At the DFT (r2SCAN) level, sodium iron oxide (Na$_{3}$FeO$_{2}$) (Ibam) shows a net moment of 0.00 μB/atom.
According to r2SCAN+rVV10, RbCo$_{2}$TeO$_{6}$ (C2) has a largest atomic moment of 2.55 μB, a magnetisation of 0.00 T and a lead of parallel spins over the best other order of -1 meV per magnetic atom.
According to r2SCAN+U, lithium copper iron oxide (Li$_{4}$CuFe$_{3}$O$_{8}$) (R-3m) has a density of 4.46 g/cm³ and an energy above competing phases of 32 meV/atom.
At the hybrid DFT (HSE06) level, BaSrSF$_{2}$ (P3m1) shows an energy above competing phases of 45 meV/atom.
According to DFT (r2SCAN), cesium calcium telluride (Cs$_{2}$CaTe$_{2}$) (Ibam) has an electronic permittivity by r2SCAN of 3.62.
According to DFT (r2SCAN), potassium magnesium nickel fluoride (KMgNiF$_{7}$) (C2/m) has a density of 3.44 g/cm³, an energy above competing phases of 92 meV/atom and a cohesive energy of 3.94 eV/atom.
According to hybrid DFT (HSE06), lanthanum lutetium aluminum oxide (La$_{2}$LuAlO$_{6}$) (C2/m) has a volume of 12.7 Å³/atom.
At the DFT-PBE level, intermetallic LuScPdPt (F-43m) shows a calculated band gap of 0.00 eV.
According to PET-MAD, harmonic (on a structure that the potential relaxed and DFT didn't), sulvanite-type copper tantalum sulfide has a lowest optical phonon at Γ (negative if imaginary) by a learned potential of 74 cm⁻¹, a highest phonon at Γ without the LO shift by a learned potential of 424 cm⁻¹, a lowest phonon among the waves that double the cell (negative if imaginary) by a learned potential of 42 cm⁻¹, a most imaginary phonon (negative, or 0 if there is none) by a learned potential of 0 cm⁻¹, a top of the phonon spectrum by a learned potential of 425 cm⁻¹ and a mean phonon frequency by a learned potential of 202 cm⁻¹. In experiments on Cu3TaS4 (P-43m), the highest zone-centre phonon is 413 cm⁻¹ (nanostructure, Raman).
According to DFT (r2SCAN), Cu3FeS4 (I-42m) has an energy of formation of -0.41 eV/atom.
At the r2SCAN+U level, lithium cerium oxide (LiCeO$_{2}$) (P2$_{1}$/c) shows an energy of formation of -3.12 eV/atom.
At the DFT (r2SCAN) level, K3Nb3V2O14 (P-3m1) shows a density of 3.54 g/cm³, an energy above competing phases of 63 meV/atom and a cohesive energy of 5.88 eV/atom.